First-principles data

compound, space group, case, functional, remark, result, lab value
Ta₂WRu₉, P4/mmm, "+1% biaxial strain parallel to (001), zero out-of-plane strain", DFT-PBEsol, -, mean density of states in a window of roughly ±0.4 eV centred on EF 1.040 states/eV per atom; energy difference ΔE with respect to the unstrained lattice 5.997 meV atom⁻¹; half-trace of the in-plane stress tensor (compression negative) 6.742 GPa, -
SnGe₃Si₈, P3m1, uniaxial strain ∥ [0001]: -2%, DFT-PBE, -, average strain perpendicular to the loading direction 0.347 %, -
CoPd₃Ni₂Si₃, P3m1, -, TPSS, -, mean density of states in a window of roughly ±0.2 eV centred on EF 0.420 states/eV per atom, -
Sr3LaSi8, R32, -, DFT-PBEsol, -, ΔHf -0.47 eV atom⁻¹, -
defect chalcopyrite zinc gallium selenide, I-4, -, DFT (LDA), -, calculated energy gap 1.42 eV, "band gap 2.2 eV (defect chalcopyrite, 298 K, approximate)"
strontium (Sr), Im-3m, (001) plane strained biaxially by +0.8%, DFT-PBEsol, -, mean density of states in a window of roughly ±0.2 eV centred on EF 1.134 states/eV per atom; energy difference ΔE with respect to the unstrained lattice 0.076 meV atom⁻¹; half-trace of the in-plane stress tensor (compression negative) 0.066 GPa, -
LaPd₅, P6/mmm, (0001) plane strained biaxially by -1.5%, PET-MAD-S 1.6 (machine-learned potential), -, V/N 18.2 Å3/atom, unstrained LaPd5 (P6/mmm): volume 17.97 Å³/atom (diffraction)
MgCuO₂, Pmn2₁, -, DFT-HSE06, -, net magnetic moment μ 0.25 Bohr magnetons per atom, -
PtNiSi, F-43m, -, rSCAN, -, mean density of states in a window of roughly ±0.2 eV centred on EF 0.569 states/eV per atom; average band velocity magnitude at EF 7.168 10⁵ m/s, -
Pt2SSe2Te, Pm, -1.2% biaxial strain in the (100) plane, PBE+D3(BJ), -, d_max from Pt to its first coordination shell 2.668 Å; strain perpendicular to the (100) plane 1.843 %, -
bismuth-IV, -, -, PET-OMat-S (machine-learned potential), -, V/N 32.4 Å3/atom, "Bi (R-3m): volume 34.99 Å³/atom (4 K, diffraction)"
LaPt₂GeSi, Pmm2, (100) plane strained biaxially by +3%, DFT-PBEsol, -, mean density of states in a window of roughly ±0.2 eV centred on EF 0.557 states/eV per atom; energy difference ΔE with respect to the unstrained lattice 22.68 meV atom⁻¹; half-trace of the in-plane stress tensor (compression negative) 6.168 GPa, -
ordered Si₁.₅Sn₀.₂₅Ge₀.₂₅C, P1, "+1% biaxial strain parallel to (001), zero out-of-plane strain", PET-OMat-S (machine-learned potential), -, energy difference ΔE with respect to the unstrained lattice 2.624 meV atom⁻¹; half-trace of the in-plane stress tensor (compression negative) 2.960 GPa, -
ordered AlP₀.₂₅As₀.₇₅, P-43m, -, DFT-r2SCAN, -, ΔHf -0.66 eV atom⁻¹, -
TaRu₂Al, P4/mmm, -, DFT-r2SCAN, -, V/N 14.5 Å3/atom, -
Na2NiAlF7, Imma, -, DFT-r2SCAN, doubtful, hole eff. mass (directional harmonic avg.) 8.117 m_0, -
Pb₈C₇Ge, P3m1, under an applied pressure of 2 GPa, DFT (LDA), -, mean density of states in a window of roughly ±0.4 eV centred on EF 0.201 states/eV per atom, -
Pb3Zr2TiO9, Amm2, at 4 GPa, DFT-PBE, -, d_max from O to its first coordination shell 2.145 Å; ΔV/V0 -3.279 %, -
manganese gallate (MnGa₂O₄), Fd-3m, -, optB86b-vdW+U, -, me* 0.28 m_0, -
ordered YGa₀.₅Al₁.₅N₃, Cm, -, DFT-PBE, doubtful: it includes the strain energy of another functional's geometry, ΔHf -1.09 eV atom⁻¹, -
ordered Si₀.₅Ge₀.₅, C2/c, -, DFT-r2SCAN, -, smallest first-neighbour distance of silicon 2.355 Å; d_max from Si to its first coordination shell 2.401 Å, -
Sn3ZnS2Se2, I4/mmm, -, LAK, -, mean density of states in a window of roughly ±0.2 eV centred on EF 0.070 states/eV per atom, -
SrTi₃O₆, P4/mmm, -, DFT-PBEsol, -, net magnetic moment μ 0.19 Bohr magnetons per atom, -
magnesium metavanadate (MgV₂O₆), C2/m, under an applied pressure of 10 GPa, DFT-PBE, -, a 9.131 Å; cell parameter along the b axis 3.271 Å; length of lattice vector c 7.031 Å; crystal density 3.532 g/cc; mean nearest-neighbour distance 1.728 Å; smallest first-neighbour distance of vanadium 1.633 Å, -